| formula | space group | method | single-crystal elastic constant C12 [GPa] | single-crystal elastic constant C44 [GPa] | maximum spin magnetic moment on a single atom [μB] | VRH Poisson's ratio | longitudinal acoustic velocity (polycrystalline average) [km s⁻¹] | aggregate shear-wave velocity V$_{S}$ [km s⁻¹] | expt. |
|---|---|---|---|---|---|---|---|---|---|
| bcc Fe | Im-3m | DFT-r2SCAN | 144.0 | 96.58 | 2.736 | 0.329 | 5.685 | 2.872 | C12 136 GPa (single crystal, 300 K), C44 112 GPa (bcc, extrapolated to 0 K), ordered moment 2.18 μB (for Fe, net of 3d and 4s parts, neutron diffraction), Poisson's ratio 0.293 (293 K), longitudinal speed of sound 5940 m/s (298 K), transverse speed of sound 3.24 km/s (polycrystal, 295 K) |
| Co | Fm-3m | DFT-PBE | 177.2 | 149.5 | 1.701 | 0.293 | 6.330 | 3.425 | C12 160 GPa (298 K), C44 92 GPa (298 K), Poisson's ratio 0.337 (β (fcc), 298 K); Co (P63/mmc): transverse speed of sound 3.04 km/s; Co (cubic close-packed (fcc), nanocrystalline, Fm-3m): ordered moment 1.8 μB (film, 21.6 nm, for Co, 300 K, SQUID magnetometry); Co (hcp, P63/mmc): longitudinal speed of sound 5730 m/s (293 K) |
| fcc Ni | - | optB86b-vdW | 170.1 | 136.4 | 0.645 | 0.298 | 6.106 | 3.278 | C12 150 GPa (fcc, single crystal, 300 K), C44 123.5 GPa (10 MHz pulse-echo), ordered moment 0.6 μB (fcc, for Ni, 0 K, neutron diffraction), Poisson's ratio 0.312 (293 K, unmagnetised, soft), longitudinal speed of sound 5814 m/s, or 5.814 km/s (293 K, unmagnetised, hard), transverse speed of sound 3 km/s (isotropic) |